First-principles data

| Compound | Symmetry | Case | Theory | Remark | Result | expt. |
|---|---|---|---|---|---|---|
| InGaSe3 | P2_1/m | - | GAM | doubtful: it includes the strain energy of another functional's geometry | formation enthalpy -0.4 eV atom⁻¹ | - |
| Sc2SbS | Pmmn | - | DFT (PBEsol) | - | electronic DOS in a window of about ±0.4 eV centered on the Fermi energy 0.504 states/eV per atom | - |
| Mg2Zn3S4Se | I-4m2 | (100) surface, 5.8 Å film | HSE12 | - | E_vac − E_CBM 3.0 eV | - |
| LaIrGa3(100) surface | I4mm | 4.3 Å film | SCAN+rVV10 | doubtful | electronic DOS in a window of about ±0.2 eV centered on the Fermi energy 0.855 states/eV per atom | - |
| TiSiO4 | P-421m | (100) surface, 4.4 Å film | DFT (r2SCAN) | - | VBM depth below vacuum 8.4 eV | - |
| Sr2MgBi2(110) surface | Cmc2_1 | 4.7 Å film | optB88-vdW | - | VBM depth below vacuum 3.4 eV | - |
| Ga2S3 (gallium(III) sulfide) | I4_1md | - | DD-r2SCANH | - | calculated widest DOS gap near the Fermi level EF 4.524 eV; calculated HOMO-LUMO gap 4.524 eV | Ga2S3 (monoclinic, Cc): band gap = 3.05 eV (single crystal, 300 K, thermoreflectance) |
| NiAl (nickel monoaluminide) | P-3m1 | In dopant on an Al site (In_{Al}) (next to 9 Al and 3 Ni), 1 in 27 | TM | - | electronic DOS in a window of about ±0.4 eV centered on the Fermi energy 0.935 states/eV per atom | - |
| Ga5Al3N6P2 | Cm | Sn dopant on a P site (Sn_{P}) (next to 3 Al and 1 Ga), 1 in 4 | PET-OMat-S (machine-learned potential) | - | substitution energy 4.1 eV | - |
| Mn2Si3Ge | Amm2 | - | DFT (r2SCAN) | - | average volume per atom 12 A^3/atom | - |
| CV2 | P-3m1 | Fe dopant on a vanadium site (Fe_{V}), 1 in 18 | DFT (r2SCAN) | - | unit-cell parameter a 2.873 angstrom; c-axis length 4.465 angstrom; mean dopant–neighbour distance over the 3 closest atoms 1.952 angstrom; relative change in mean atomic volume -1.086 % | - |
| Hf6Fe5Co | Immm | (001) surface, 19.8 Å film | DFT (r2SCAN) | doubtful | electron work function 4.5 eV | - |
| Tl2ReBr6 | C2/m | - | r2SCAN+rVV10 | not the ground state | average volume per atom 30 A^3/atom | - |
| La2NiGa10 | I4/mmm | (101) surface, 12.7 Å film | DFT (PBEsol) | - | electronic DOS in a window of about ±0.2 eV centered on the Fermi energy 0.315 states/eV per atom | - |
| Cd3Hg5Be2S2Te8 | Pm | - | r2SCAN+SOC | doubtful: it includes the strain energy of another functional's geometry | formation enthalpy -0.3 eV atom⁻¹ | - |
| In5GaP3As3 | Cm | neutral As vacancy (V_{As}) (site 2 of 3), 36-atom cell | DFT (r2SCAN) | - | average nearest-neighbor outward relaxation at the defect site -0.221 angstrom; maximum displacement of a host atom from its unrelaxed position 0.618 angstrom | - |
| NiCr2S4 | Fd-3m | neutral Ni interstitial, 28-atom cell, from the pure elements | DFT (PBEsol) | doubtful | E_form 0.2 eV | - |
| ZrZn3 | P6_3/mmc | Sc dopant on a Zr site (Sc_{Zr}), 1 in 6 | DFT (PBEsol) | - | substitution energy -0.1 eV | - |
| ZnGa4As4S(11-20) surface | R3m | 4.0 Å film | HISS+SOC | - | calculated smallest valence-to-conduction band gap at the same k-point 2.736 eV | - |
| Ni2AuGa | P4/mmm | Zn dopant on a Ga site (Zn_{Ga}), 1 in 8 | BEEF-vdW | doubtful: the average over energy may be far from the value at the Fermi level itself, and can even change the other way | electronic DOS in a window of about ±0.4 eV centered on the Fermi energy 0.732 states/eV per atom | - |
| LuTeH | P-6m2 | (11-20) surface, 3.9 Å film | DFT (r2SCAN) | - | surface formation energy 0.5 J/m2 | - |
| La2IrGe3 | P6/mmm | Hf substituting for La (next to 12 Ge), 1 in 8 | DFT (PBEsol) | - | electronic DOS in a window of about ±0.4 eV centered on the Fermi energy 0.406 states/eV per atom | - |
| RuRhPt2Al4 | P4mm | - | PET-MAD-S 1.6 (machine-learned potential) | - | lowest q = 0 optical phonon frequency ν_opt (minus sign if imaginary) 73.21 cm^-1 | - |
| Sc3Cu4Si2 | P-62m | - | DFT (r2SCAN) | - | unit-cell parameter a 6.385 angstrom; c-axis length 3.925 angstrom; calculated density 5.334 g/cm3; ⟨dNN⟩ 2.523 angstrom; min. internuclear distance 2.459 angstrom | - |